Simulation summary

compound	symmetry	system	functional	remark	net magnetic moment μ [μ_B/atom]	measured
trigonal MnCs₂F₆	P3̄m1	-1% biaxial strain parallel to (0001)	DFT-PBEsol	-	0.33	-
tetragonal Ir₂MnTa	P4/mmm	uud state	OFR2	-	0.16	-
triclinic Cr₃Se₄	P1̄	-	TM	-	0.00	-
tetragonal InMnSrP	P4/nmm	-	EV93	-	1.00	-
orthorhombic VOBr₂	Immm	alternating spin-up and spin-down (001) planes	r²SCAN+D3(BJ)	-	0.00	-
FeIn2S4	I-4	-0.5% biaxial strain in the (110) plane	DFT-PBEsol	-	0.57	-
tetragonal Zn₂Fe	I4/mmm	moments aligned in the same direction	DFT-PBEsol	-	0.76	-
tetragonal Al₈Fe₄La	I4/mmm	-1.5% biaxial strain parallel to (001)	AM05	-	0.43	-
C10H2CuF12O4	P-1	at 2 GPa	rVV10	-	0.03	-
hexagonal Ni₅Ir	P6̄2m	-0.75% biaxial strain parallel to (0001)	rMS-RPBEl	-	0.67	-
tetragonal Fe₅B₂Si	I4/mcm	uniaxial strain ε = +1.6% along [100]	DFT-r2SCAN	-	1.41	unstrained Fe5B2Si (tetragonal Cr5B3 type, I4/mcm): saturation moment per atom 1.133 μB (ceramic, 5 K, SQUID magnetometry)
triclinic Ni₂PtPd₅Co₄	P1	P1 ordering, 40% unlike pairs	DFT-HSE06	doubtful: the cells may be in different spin or electronic states, so their differences needn't come from the stated change	1.03	-